Simulation summary

formula & symmetry & case & functional & remark & result & lab value \\
\hline
CuGaAl & #129 & (100)-oriented surface, 10.2 Å film & HSE06 & doubtful & average DOS within approximately ±0.2 eV of the Fermi level 0.235 states/eV per atom & - \\
Te2BiAsCl2 & #8 & - & r2SCAN+D3(BJ) & - & formation energy per atom -0.6 eV/atom & - \\
Ba4SbI5 & C2/m & - & HSE06 & - & cell volume per atom 52 A^3/atom & - \\
NbFeIrAl & F-43m & - & PBEsol & - & average DOS within approximately ±0.2 eV of the Fermi level 0.498 states/eV per atom; mean carrier speed at the Fermi energy 2.888 10⁵ m/s; near-E$_{F}$ spin polarization 86.99 %; G$_{H}$ 66.25 GPa; Young's modulus (Voigt–Reuss–Hill average) 181.6 GPa; single-crystal elastic constant C11 276.4 GPa & - \\
Ti$_{5}$In$_{2}$Bi & #139 & Cd-for-In substitution, 1 in 8 & r²SCAN & - & average DOS within approximately ±0.4 eV of the Fermi level 0.914 states/eV per atom & - \\
PtPd$_{5}$ & #12 & - & PBEsol & - & cell volume per atom 15 A^3/atom & - \\
Hf$_{2}$GaN & #160 & (11-20)-oriented surface, 7.9 Å film & r2SCAN+D3(BJ)-ATM & - & average DOS within approximately ±0.2 eV of the Fermi level 0.560 states/eV per atom & - \\
Cs$_{4}$RuO$_{4}$ & #87 & - & r2SCAN+D3(BJ)-ATM & not the ground state & total magnetic moment per atom 0.2 Bohr magnetons per atom & - \\
KTaO3 & Pm-3m & Cs substituting for K, 25% Cs & DD-r2SCANH & - & computed widest band gap in the vicinity of the Fermi level 3.911 eV; computed E$_{gap}$ (HOMO-LUMO) 3.911 eV & undoped KTaO3 (Pm-3m): band gap 3.42 eV \\
Zn$_{2}$GeO$_{4}$ & #148 & - & PBEsol & - & cell volume per atom 13 A^3/atom & volume 13.41 Å³/atom (diffraction) \\
UAsS & #129 & (100)-oriented surface, 5.7 Å film & LDA & - & average DOS within approximately ±0.2 eV of the Fermi level 2.277 states/eV per atom; near-E$_{F}$ spin polarization 83.05 %; maximum atom-resolved spin moment 1.815 μ_B & - \\
BaZnGa & #62 & (010)-oriented surface, 7.3 Å film & r2SCAN+D4+SOC & - & workfunction 2.8 eV & - \\